{"formula": "TcTi₂Si₆(001)", "sg": "C222", "xc": "r²SCAN", "γ_surf [J m-2]": 1.9}
{"formula": "HoAl3", "sg": "Pm-3m", "xc": "r²SCAN", "volume per atom [A^3/atom]": 19, "lab value": "HoAl3 (R-3m): volume = 18.98 Å³/atom (diffraction)"}
{"formula": "dilead molybdate", "sg": "C2/m", "xc": "G₀W₀@r2SCAN (with r2SCAN's spin-orbit coupling added)", "calculated direct QP gap (G₀W₀+SOC) [eV]": 4.65, "calculated G₀W₀+SOC gap difference Eg(direct) − Eg(fundamental) [eV]": 0.29}
{"formula": "ordered PdIn₀.₅Al₀.₅", "sg": "P4/mmm", "xc": "r²SCAN", "formation energy [eV atom⁻¹]": -0.7}